hybrid DFT (HSE06) gives BiSbSe2Te (space group R3m) a calculated band gap of 0.69 eV. Experiment gives BiSbSe2Te (alloy, R-3m) a band gap of 0.26 eV (5 K, onset of infrared transmittance).